First-principles data

When Cd7BeS6Se2 (space group P3m1) (+1% biaxial strain in the (11-20) plane) is calculated with HSE06, the calculated VBM–CBM gap is 1.6 eV.

When tetragonal CrIr2 (space group I4/mmm, no. 139) (lattice parameters set to CrPt2 values) is calculated with MS1, the calculated VBM–CBM gap is 0.0 eV.

We ran HISS on Au8Ag (space group I4/mmm) (+0.5% uniaxial strain along [110]) and found that its calculated VBM–CBM gap is 0.0 eV.

We ran HSE06 on cubic Cs6TeSO8F2 (space group F-43m, no. 216) (ε_biax = +3% in the (111) plane, all other strains zero) and found that its calculated VBM–CBM gap is 4.0 eV.

We ran r2SCAN on orthorhombic FeRhPt4 (space group Amm2, no. 38) and found that its calculated VBM–CBM gap is 0.0 eV.

We ran PBEsol on Ti2W3Ni (space group C2) (at 8 GPa) and found that its calculated VBM–CBM gap is 0.0 eV.

We ran TASK on C7H5Br2NO2 (space group P-1) (at 3 GPa) and found that its calculated VBM–CBM gap is 3.2 eV.

When monoclinic CrAsS4 (space group C2/m, no. 12) (initial structure: C2/m, variant 2) is calculated with PBEsol+DMFT, the calculated VBM–CBM gap is 0.0 eV.

When trigonal PbCdSnS3 (space group P3m1, no. 156) is calculated with PBEsol, the calculated VBM–CBM gap is 0.3 eV.

When 4H-Ge (uniaxial strain ∥ [0001]: +2%) is calculated with HSE06, the calculated VBM–CBM gap is 0.4 eV.

We ran OFR2 on Fe2Rh5Pt (space group I4/mmm) (+3% biaxial strain in the (001) plane, other dimensions held) and found that its calculated VBM–CBM gap is 0.0 eV.

We ran r2SCAN on tetragonal CoPd2Zn (space group P4mm, no. 99) (ε_biax = +1.5% in the (001) plane, all other strains zero) and found that its calculated VBM–CBM gap is 0.0 eV.

We ran PBEsol+SOC on tetragonal Ni2PdAl (space group P4/mmm, no. 123) (lattice parameters set to PdPt2Al values) and found that its calculated VBM–CBM gap is 0.0 eV.

When SrCaSnGeSe4 (space group P1) is calculated with HISS (remark: doubtful: the cells may differ in a second way, such as a distortion that only some of them made, so their differences needn't come from the stated change), the calculated VBM–CBM gap is 2.3 eV.

When tetragonal Yb4As2O (space group I4/mmm, no. 139) is calculated with HSE06 (remark: 4f levels left out), the calculated VBM–CBM gap is 1.6 eV.

We ran PBEsol on cubic AgSbAs (space group P213, no. 198) (external pressure of 1 GPa) and found that its calculated VBM–CBM gap is 0.0 eV.

We ran r2SCAN+SOC on tetragonal Mg3Cu4Sn (space group I4/mmm, no. 139) (lattice parameters set to Mg3Cu4Al values) and found that its calculated VBM–CBM gap is 0.0 eV.

We ran r2SCAN on LaSc6InN8 (space group C2/m) and found that its calculated VBM–CBM gap is 0.0 eV.

Measurements on AgAlSe2 (I-42d) find a band gap of 2.55 eV. When chalcopyrite AgAlSe2 (space group I-42d) is calculated with HSE03, the calculated VBM–CBM gap is 2.1 eV.

When hexagonal KScO2 (space group P63/mmc, no. 194) (external pressure of 10 GPa) is calculated with HSE06, the calculated VBM–CBM gap is 5.5 eV.

When orthorhombic Sr2Au2Bi (space group Cmmm, no. 65) is calculated with r2SCAN+SOC, the calculated VBM–CBM gap is 0.0 eV.

When trigonal Rb2Sn2SbBi (space group P3m1, no. 156) is calculated with HSE06, the calculated VBM–CBM gap is 0.3 eV.

When monoclinic Mo16AgAu (space group C2/m, no. 12) (uniaxial strain ∥ [100]: -1.6%) is calculated with HSE12, the calculated VBM–CBM gap is 0.0 eV.

In the lab, unstrained AgAlO2 (Pna21) shows a band gap of 2.95 eV (powder). When β-AgAlO2 (uniaxial strain ∥ [010]: +0.5%) is calculated with MS2, the calculated VBM–CBM gap is 0.9 eV.